GGA-PBEsol run on Mn2Ag4GaSi in R-3m finished: magnetic moment = 1.0 Bohr magnetons per atom
GGA-PBEsol run on SrRu2HfO6 in Fm-3m finished: magnetic moment = 0.2 Bohr magnetons per atom
r²SCAN+rVV10 run on WReSe4 in P-6m2, at 3 gigapascals finished: magnetic moment = 0.1 Bohr magnetons per atom
r²SCAN run on MnCoNi4O8 in F-43m finished: magnetic moment = 0.9 Bohr magnetons per atom
vdW-DF run on MnFePt3Ni3 in Pmm2 finished: magnetic moment = 1.2 Bohr magnetons per atom
GGA-PBE run on RhPt2Pd2Au3 in P2/m, -2% biaxial strain in the (001) plane (remark: doubtful) finished: magnetic moment = 0.0 Bohr magnetons per atom
HSEsol run on FeGa2Te4 in P-42m (remark: not the ground state) finished: magnetic moment = 0.6 Bohr magnetons per atom
GGA-PBE run on NiCuAl in F-43m, on the lattice of PtCuAl finished: magnetic moment = 0.0 Bohr magnetons per atom
r²SCAN run on KLi4VO5 in P-1 finished: magnetic moment = 0.0 Bohr magnetons per atom
PBE+U run on Li2Cr2TeO6 in C2/m finished: magnetic moment = 0.0 Bohr magnetons per atom
GGA-PBEsol run on Nb2MnCo3 in P63/mmc finished: magnetic moment = 0.3 Bohr magnetons per atom
GGA-PBE run on CoFe in Cmmm, -3% biaxial strain in the (001) plane finished: magnetic moment = 2.2 Bohr magnetons per atom [measured: unstrained CoFe (CuZn type, Pm-3m): saturation moment per atom 2.35 μB (0 K, ordered state)]
PBE+U run on cubic perovskite rubidium manganese fluoride finished: magnetic moment = 0.0 Bohr magnetons per atom
GGA-PBE run on MnFePtPd5 in Pmmm finished: magnetic moment = 1.1 Bohr magnetons per atom
PBE+U run on Li2ZnVF7 in Imma finished: magnetic moment = 0.2 Bohr magnetons per atom
GGA-PBE run on ordered Co2Ge0.5Si0.5 in P-6m2, constrained to the Pd4GeSi lattice finished: magnetic moment = 0.7 Bohr magnetons per atom
GGA-PBE run on antiperovskite Fe3RhN, -0.5% biaxial strain parallel to (001) finished: magnetic moment = 1.8 Bohr magnetons per atom [measured: unstrained Fe3RhN (Pm-3m): saturation moment per atom 1.66 μB (powder, saturation magnetisation)]
GGA-PBE run on Li2CuW2O8 in P-1, uniaxially strained by +1.5% along [100] finished: magnetic moment = 0.1 Bohr magnetons per atom
HSE run on Fe8CN in Fm-3m finished: magnetic moment = 2.3 Bohr magnetons per atom
GGA-PBEsol run on Zr2CrB2 in P4/mbm, ferromagnetic finished: magnetic moment = 0.0 Bohr magnetons per atom
GGA-PBEsol run on Co2AgCu2 in C2/m, uniaxially strained by -2% along [001] finished: magnetic moment = 0.6 Bohr magnetons per atom
GGA-PBE run on Mn3Co3S8 in R-3m, +2.4% biaxial (0001) strain at constant perpendicular cell length finished: magnetic moment = 0.4 Bohr magnetons per atom
GGA-PBEsol run on MnFe6Co in P4/mmm finished: magnetic moment = 2.1 Bohr magnetons per atom
GGA-PBE run on Ba2FeNbO6 in Amm2, spins alternating (100) planes finished: magnetic moment = 0.0 Bohr magnetons per atom
WC run on Ti3VO8 in C2/m, uniaxially strained by +3% along [010] finished: magnetic moment = 0.1 Bohr magnetons per atom
PBE+U run on Mg3Mn2O6 in R-3c finished: magnetic moment = 0.2 Bohr magnetons per atom
r²SCAN run on CaFeSi2O6 hedenbergite, uniaxially strained by -1.5% along [001] finished: magnetic moment = 0.4 Bohr magnetons per atom
optB86b-vdW run on 3C-barium ruthenate, at 4 gigapascals (remark: doubtful) finished: magnetic moment = 0.2 Bohr magnetons per atom [measured: BaRuO3 (3C cubic perovskite, Pm-3m) at ambient pressure: saturation moment per atom 0.16 μB]
GGA-PBE run on ordered CrICl0.5Br1.5, two-dimensional (2D) nanosheet finished: magnetic moment = 0.8 Bohr magnetons per atom
PBE+U run on Pb3VO4F3 in R3 finished: magnetic moment = 0.0 Bohr magnetons per atom
GGA-PBE run on CrTiCN in Pmmm, +2.4% biaxial strain in the (001) plane, other dimensions held finished: magnetic moment = 0.0 Bohr magnetons per atom
HSE run on NbV3O8 in Cm, ferromagnetic finished: magnetic moment = 0.3 Bohr magnetons per atom